DFT results

spinel ZnCr<sub>2</sub>Se<sub>4</sub>; PBEsol; largest spin moment on one atom 2.788 μB [observed: ordered moment = 3.04 μB (for Cr, at 1.5 K, by neutron diffraction, on a powder)]
NiZnTi2O6 (R3); PBE+U; largest spin moment on one atom 1.785 μB
MgNiO<sub>2</sub> (P3m1, No. 156); PBE; largest spin moment on one atom 1.581 μB
RbCuNiF<sub>6</sub> (C2/c, No. 15); r2SCAN; largest spin moment on one atom 1.750 μB